Computed values

Compound  Symmetry  Case  experimental value  Method  Remark  Result
Heusler LuPd₂In  -  at the r2SCAN equilibrium geometry  -  HSE06  -  ballistic conductance per unit area across the (001) plane 0.709 ×10¹⁵ S/m²; ballistic conductance per unit area across the (110) plane 0.749 ×10¹⁵ S/m²; ballistic conductance per unit area across the (111) plane 0.791 ×10¹⁵ S/m²
wurtzite AlN with Mg on 25% of the cation sites and Zr on 25% of the cation sites, with the dopants filling adjacent basal planes in turn  -  stress-free, Al24Mg12Zr12N48 cell  -  PBEsol  the same calculation in r2SCAN+rVV10 missed its lab check  ε∞ (E ⊥ c) 5.85; extraordinary component of the high-frequency dielectric tensor, E ∥ c 5.84
amorphous In-Ga-Zn oxide (In:Ga:Zn = 4:1:1)  -  O atom (bonded to 3 In and 1 Zn; 2.72 Å from the defect) at an O vacancy (charge +2; the missing O was bonded to 3 In and 1 Ga; nearest metals In at 2.2 Å, Ga at 2.2 Å, In at 2.4 Å, In at 2.7 Å and Zn at 3.0 Å)  -  r2SCAN  not checked against measurements; a learned potential made the glass; includes a lasting rearrangement of the glass; without the cell's charged background, about 0.2 eV higher per unit of positive charge; with the core hole its sign may differ  ΔE_B(O 1s, initial state) with respect to the pristine-film O average 0.62 eV; initial-state ΔBE(O 1s) vs. the same atom without the defect 0.06 eV
Ru  P6₃/mmc  Br bound to a monovacancy, vacancies in thermal equilibrium, HBr and H₂ partial pressures of 1 bar each, neglecting compound formation  -  RPBE on rescaled r²SCAN geometries  not checked against measurements  log10 of the equilibrium concentration of dissolved Br in atoms per host atom at 100 °C -66.7; log10 of the equilibrium concentration of dissolved Br in atoms per host atom at 400 °C -38.8; log10 of the equilibrium concentration of dissolved Br in atoms per host atom at 800 °C -25.8
clean TiN (100) facet  -  bis(ethylcyclopentadienyl)ruthenium adsorbed on a full inhibitor layer of hexamethyldisilazane (bound by SiMe3(NHSiMe3) → Si2C6H18N* + ½ H2; 1.7 per nm²), less one molecule per cell,, 1.78 nm² supercell, gas pressure 10 Pa  -  transition-state theory on optB88-vdW//r²SCAN+rVV10  not checked against measurements; with estimated vibrations  log10 θ_mol,eq (fractional, non-reactive) at 250 °C -0.8
Si(OH)₃-N(SiH₃)₂(aq)  -  starting structure, before any attack on the bond at the dash  -  B3LYP-D4/C-PCM  -  length of the Si–N bond to the leaving group 1.715 Å
hydroxylated α-Al₂O₃(0001) (15.3 bridging OH/nm²)  -  Cl atom (in Cl3HMoO; bonded to Mo; one of 3 alike) of the adsorbed product of the step O-MoCl4* + H2O → O-MoCl3(OH)* + HCl (earlier: MoCl5 binds at O-H and loses Cl as HCl), 0.73 nm⁻² coverage  -  r²SCAN ΔSCF on r²SCAN+rVV10 geometries  its lab check passed, but had no case like this; the product may have lower forms  Cl 2p3/2 core ionization energy (relative to the vacuum level of the surface with no adsorbate, calibrated using one experimental peak) 202.78 eV
Heusler ScNi₂Sn  -  -  a = 6.228 Å (diffraction)  r2SCAN  -  unit-cell edge length a 6.210 Å